ErHg2 (P6/mmm): calculated and measured properties

### Volume
| source | value | notes |
|---|---|---|
| r2SCAN | 23.14 Å³/atom | calculated |
| lab | 22.80 Å³/atom | diffraction |